Calculated properties

DFT (LDA) gives Na2CdSnSe4 (C2/m, #12) ((010) in-plane biaxial strain of -2.25%) an atomic volume of 22.4 Å³ per atom. DFT-PBEsol predicts that Mn5Si3-type Zr5Si3 (P63/mcm, #193) has a mean density of states in a window of roughly ±0.4 eV centred on EF of 0.514 states/eV per atom. GFN1-xTB (tight binding) gives GeSi4C5 (Imm2, #44) an effective mass of electrons of 0.40 m₀. DFT-PBEsol gives Co2Pd (I4/mmm) a mean density of states in a window of roughly ±0.2 eV centred on EF of 0.867 states/eV per atom, an average Fermi velocity of 3.712 10⁵ m/s, a spin polarization near the Fermi level of -62.20 % and a maximum site-projected spin moment of 1.719 Bohr magnetons. optB88-vdW gives Zr3NbN4 (Cmmm) a mean density of states in a window of roughly ±0.2 eV centred on EF of 0.376 states/eV per atom. DFT-PBE gives YScSi2O7 (C2, #5) a minimum distance from Si to its nearest neighbors of 1.638 Å and a maximum first-shell bond length around silicon of 1.650 Å. DFT-PBE predicts that Ta3NbO10 (Pm, #6) (+4.5% [100]/[010] shear strain) has an average nearest-neighbor distance ⟨dNN⟩ of 1.899 Å, a minimum distance from O to its nearest neighbors of 1.797 Å and a maximum first-shell bond length around oxygen of 2.237 Å. DFT-PBEsol predicts that IrPt3Si4 (Pm, #6) (-1% axial strain in the [001] direction) has an atomic volume of 14.6 Å³ per atom. CHGNet 0.3.0 (machine-learned potential) gives CsCl-type ScAg an atomic volume of 20.4 Å³ per atom. Experimentally, it has a volume of 19.86 Å³/atom (diffraction). PW91 gives spinel MgGa2O4 (Fd-3m) (remark: doubtful: it includes the strain energy of another functional's geometry) a total energy with respect to the Imma structure of 6.50 meV per atom. SCAN predicts that ZrTiPd2Si4 (Pm) (+2% biaxial strain in the (100) plane) has a mean density of states in a window of roughly ±0.2 eV centred on EF of 0.272 states/eV per atom. DFT (LDA) predicts that FeNiB2 (Pmc21) (remark: doubtful) has a mean density of states in a window of roughly ±0.2 eV centred on EF of 0.210 states/eV per atom. DFT-PBE gives a two-dimensional structure of PbPtSe4 (with the lattice vectors of SnPtSe4) a workfunction of 5.23 eV. DFT (LDA) predicts that Hg3S2Se (P3m1) (remark: without LO-TO splitting) has a highest Γ-point phonon frequency of 281 cm^-1. DFT-PBE gives TaSbO5 (Pm, #6) (+2.4% axial strain in the [010] direction) a computed lowest direct bandgap of 1.268 eV. PET-OMat-S (machine-learned potential) predicts that CsBiF6 (R-3, #148) has an atomic volume of 21.1 Å³ per atom. In experiments on it, the volume is 18.78 Å³/atom (diffraction).